Calculated properties

| Compound | Space group | System | Method | Remark | Result | experiment |
|---|---|---|---|---|---|---|
| Cu<sub>2</sub>ZnSnSe<sub>3</sub>Te | Cm | - | SevenNet-l3i5 (machine-learned potential) | without LO-TO splitting | maximum zone-center phonon frequency (no LO-TO splitting) 206 1/cm | - |
| Au<sub>2</sub>HfSSe<sub>2</sub> | C2/m | - | DFT-PBEsol | - | photon energy at which the absorption coefficient reaches 10 μm⁻¹ 1.381 eV; 589 nm reflectivity 40.51 %; index of refraction at 589 nm 3.746; optical extinction coefficient at a wavelength of 589 nm 1.632; index of refraction at 193 nm 2.000; optical extinction coefficient at a wavelength of 193 nm 1.746 | - |
| TaWSi3C5 | P3m1 | - | DFT-PBEsol | - | average volume per atom 11.5 Å³ per atom | - |
| NaLiNb<sub>2</sub>Se<sub>4</sub> | P-3m1 | - | mBEEF | - | formation energy from the elements -1.09 eV atom⁻¹ | - |
| Zr<sub>4</sub>SnSe<sub>10</sub> | C2/m | - | r2SCAN+D3(BJ) | - | calculated minimum direct band gap 0.907 eV | - |
| BaNa<sub>2</sub>GeSSe<sub>3</sub> | Cm | (001) biaxial strain, ε = -1% | LMBJ | - | average electron effective mass 0.62 m_0 | - |
| CaTiAs2O8 | C2/m | - | MACE-MPA-0 (machine-learned potential) | - | average volume per atom 13.8 Å³ per atom | - |
| RbCoC<sub>4</sub>O<sub>4</sub> | I-4 | constrained to the CsCoC<sub>4</sub>O<sub>4</sub> lattice | DD-PBE0 | - | calculated band gap 6.75 eV | - |
| NbMo2O6 | P42/mnm | +3% biaxial strain in the (100) plane | DFT (LDA) | - | density of electronic states g(E) within roughly 0.4 eV on either side of the Fermi level 0.384 states/eV per atom | - |
| Mn<sub>2</sub>Au<sub>3</sub> | I4/mmm | (001) biaxial strain, ε = +3% | DFT-PBEsol | - | density of electronic states g(E) within roughly 0.2 eV on either side of the Fermi level 0.441 states/eV per atom; spin polarization near E<sub>F</sub> -27.63 %; maximum local spin moment 3.837 μ_B; atomic orbital magnetic moment (most magnetic element) -0.007 μ_B; strain energy 14.95 meV/atom; average of the two in-plane principal stresses (tension taken as positive) 5.076 GPa | - |
| MnPd<sub>4</sub> | P-1 | uniaxial [010] strain of -0.5% | DFT-PBEsol | - | density of electronic states g(E) within roughly 0.4 eV on either side of the Fermi level 1.086 states/eV per atom; maximum local spin moment 3.807 μ_B; strain energy 0.196 meV/atom; tension-positive uniaxial stress -0.887 GPa | - |
| Ge<sub>2</sub>Cd<sub>2</sub>STe<sub>3</sub> | P4/mmm | - | SevenNet-0 (machine-learned potential) | - | lowest q = 0 optical phonon frequency ν<sub>opt</sub> (minus sign if imaginary) -93.86 1/cm | - |
| Fe<sub>5</sub>PtNi<sub>6</sub> | Cmmm | - | DFT-PBEsol | - | net magnetization 1.45 Bohr magnetons per atom | - |
| In<sub>6</sub>Ag<sub>2</sub>Ga | P-3m1 | - | AM05 | - | density of electronic states g(E) within roughly 0.2 eV on either side of the Fermi level 0.381 states/eV per atom | - |
| L12 FePd<sub>3</sub> | - | under uniaxial strain of -2.4% in the [110] direction, other dimensions fixed | HISS | doubtful: the run may have ended in a false, metastable or unconverged electronic or spin state | net magnetization 1.17 Bohr magnetons per atom | unstrained FePd3 (Cu3Au type, Pm-3m): saturation moment per atom 1.06 μB (300 K) |
| NiO | I4/m | - | rigid-ion Morse (force field) | doubtful: it relaxed to a cell whose proportions differ from the given one's by over 8% | average volume per atom 12.4 Å³ per atom | NiO (Fm-3m): volume 9.08 Å³/atom (diffraction) |